Formula	Space group	Case	experiment	Method	Remark	Result
WRu	Pm-3m	on the lattice of TiRu	-	r2SCAN	-	max. atomic spin moment ms 0.711 μB
tetragonal Cu₂CoPbSe₄	I4̄2m, #121	-	-	HSEsol	-	max. atomic spin moment ms 2.430 μB
tetragonal SrVO₂H	P4/mmm, #123	-	ordered moment = 1.56 μB (for V)	r2SCAN	-	max. atomic spin moment ms 1.670 μB
RbCrSe2	C2/c	-	-	PBEsol	-	max. atomic spin moment ms 1.564 μB
tetragonal GdCdAsO	P4/nmm, #129	-1.6% isotropic strain within the (001) plane	-	PBEsol	-	max. atomic spin moment ms 6.763 μB; strain energy per atom 5.355 meV/atom; average of the two in-plane principal stresses (tension taken as positive) -2.876 GPa
Sr2IrInO6	C2/m	-	-	HSE06	-	max. atomic spin moment ms 1.277 μB
GdOCl	P4/nmm	-1.5% uniaxial strain along [001]	-	GAM	-	max. atomic spin moment ms 6.741 μB; strain energy per atom 0.704 meV/atom; applied uniaxial stress (σ > 0 for tension) -0.570 GPa
monoclinic MnSb₄Se₇	C2/m, #12	parallel (FM) spin order	-	LDA+U	-	max. atomic spin moment ms 4.444 μB
rhombohedral NiTiO₃	R32, #155	R32 configuration, 75% heteroatomic pairs	NiTiO3 (R-3): ordered moment = 2.25 μB (powder, for Ni, neutron diffraction)	r2SCAN	-	max. atomic spin moment ms 1.636 μB; energy relative to the R3̄ ordering with 25% unlike pairs 37.64 meV/atom
tetragonal Rb₂MoOCl₅	I4mm, #107	+1% isotropic strain within the (110) plane	-	DD-r²SCANH	-	max. atomic spin moment ms 0.942 μB
tetragonal Li₂BaCrO₄	I4̄2m, #121	AFM ↑↓↑↓	-	MN15-L	-	max. atomic spin moment ms 2.127 μB
monoclinic Fe₂As₂O₇	C2/m, #12	-	-	r2SCAN	-	max. atomic spin moment ms 3.660 μB
monoclinic Li₂NiBr₅	Cm, #8	-	-	PBEsol	-	max. atomic spin moment ms 0.279 μB
tetragonal Na₂MnSnTe₄	P4̄, #81	-	-	TASK	-	max. atomic spin moment ms 4.434 μB
orthorhombic Ni₄P₂O₉	Pnma, #62	-	-	PBEsol	-	max. atomic spin moment ms 1.550 μB
monoclinic La₂FeAlO₆	C2/m, #12	-	-	r2SCAN	-	max. atomic spin moment ms 4.103 μB
Tl2RuCl2Br4	C2/m	-2.25% biaxial strain in the (010) plane, other dimensions held	-	HSE06	-	max. atomic spin moment ms 1.606 μB
trigonal K₂BaMnV₂O₈	P3̄m1, #164	-	-	PBEsol+U	-	max. atomic spin moment ms 4.584 μB
NaDyO2	R-3m	-	-	HSE06	-	max. atomic spin moment ms 4.879 μB
NiVO4	P2/c	at 3 GPa	-	HSE06	-	max. atomic spin moment ms 0.929 μB
tetragonal ZnCoC₄N₄Se₄	I4̄, #82	-	-	LDA	-	max. atomic spin moment ms 2.416 μB
tetragonal HgCr₂O₄	I4₁/amd, #141	-	HgCr2O4 (Fd-3m): ordered moment = 1.74 μB (for Cr, assuming a single magnetic phase, at a low temperature, by neutron diffraction, on a polycrystal)	PBEsol	-	max. atomic spin moment ms 2.321 μB
monoclinic Ti₂Hf₂O₇	C2/m, #12	lattice parameters set to Lu₂Hf₂O₇ values	-	LAK	-	max. atomic spin moment ms 0.927 μB
tetragonal NbCoNiAl	P4₂/mmc, #131	-	-	r2SCAN	doubtful	max. atomic spin moment ms 1.376 μB; energy relative to the ordered F4̄3m structure -29.12 meV/atom